First-principles data

In5GaSe6, 2D form, +1.5% biaxial strain in its plane
functional: PBE+D3(BJ)
calculated electronic band gap: 1.3 eV

KCd4P3 [R-3m], +3% biaxial strain in the (0001) plane
functional: PBEsol
lattice parameter a: 4.458 Å
cell length c: 34.22 Å
ρ_calc: 4.919 g/cc
mean NN distance: 2.692 Å
minimum distance from Cd to its nearest neighbors: 2.543 Å
d_max from Cd to its first coordination shell: 2.768 Å
measured: unstrained KCd4P3 (R-3m): a = 4.353, c = 35.381 Å (200 K, diffraction)

Dy2Mn3Ni [Cmcm]
functional: PBE
lattice parameter a: 5.312 Å
b-axis length: 8.653 Å
cell length c: 8.757 Å

TaTiO4 [P-421m]
functional: PBE
maximum local spin moment: 0.620 μ_B